How well do first-principles methods describe Cs2SeCl6 (Fm-3m)?

Volume. Calculations give 32.75 Å³/atom with HSE06 hybrid DFT, 29.9 Å³/atom with DFT (PBEsol), 29.52 Å³/atom with r²SCAN+rVV10, 33.66 Å³/atom with DFT (PBE), 33.63 Å³/atom with PET-OMat-S (machine-learned potential), 26.04 Å³/atom with DFT-LDA and 31.24 Å³/atom with r2SCAN meta-GGA. Measurements give 30.00 Å³/atom (diffraction).

Lattice constant a. Calculations give 10.25 Å with DFT (PBEsol), 10.56 Å with HSE06 hybrid DFT and 10.4 Å with r2SCAN meta-GGA. In the lab it is 10.26 Å (cubic).